Formula, Space group, System, Method, Remark, Result, observed
Ho₃FeB₇, "Cmcm, No. 63", -, PBE, -, formation energy -0.62 eV/atom, -
Fe₅CoNi₄, "P2/m, No. 10", +1% biaxial strain in the (001) plane, PBEsol, -, longest distance from Ni to its first shell of neighbours 2.512 Å; strain normal to the (001) plane -0.509 %, -
Ho₅NiPb₃, "P6₃/mcm, No. 193", -, PBE, -, volume 26.7 Å³/atom, -
silicon dioxide, "P1, No. 1", -1% biaxial strain in the (001) plane, PBEsol, -, volume 17.1 Å³/atom, unstrained SiO2 (P1): volume 14.74 Å³/atom (diffraction)
ordered InP₀.₂As₀.₈, "I4̄, No. 82", +1% biaxial strain in the (001) plane, PBEsol, -, strain normal to the (001) plane -1.168 %, -
Cd3Se3O10, P21, -, PBE0@PBE, -, theoretical smallest direct gap 5.720 eV, "band gap 4.39 eV (298 K, UV-vis diffuse reflectance)"
rock-salt barium monoselenide, -, -, r2SCAN, -, shear modulus (Hill average) 22.90 GPa; Young's modulus (Hill average) 57.38 GPa; elastic constant C11 88.08 GPa; elastic constant C12 14.01 GPa; elastic constant C44 16.42 GPa, -
ordered PbGe₀.₅Sn₀.₅, "P4̄m2, No. 115", -, LDA, -, volume 33.4 Å³/atom, -
MgCuNCl, "I4̄m2, No. 119", -, PBEsol, -, volume 13.3 Å³/atom, -
W₂Co₂CS, "Pmn2₁, No. 31", +3% uniaxial strain along [010], PBE, -, "density of states within about 0.4 eV of the Fermi level 0.583 states/eV per atom; energy relative to the unstrained cell 0.908 meV/atom; uniaxial stress, positive in tension 1.804 GPa", -
cubic perovskite sodium niobium oxide, -, on the lattice of NaWO3, PBEsol, -, theoretical smallest direct gap 2.494 eV, "unstrained NaNbO3 (Pbcm): smallest direct gap 4.45 eV (295 K, spectroscopic ellipsometry)"
SnSeTe, -, "two-dimensional crystal, on the lattice of WSeTe", PBEsol, doubtful, work function 5.46 eV, -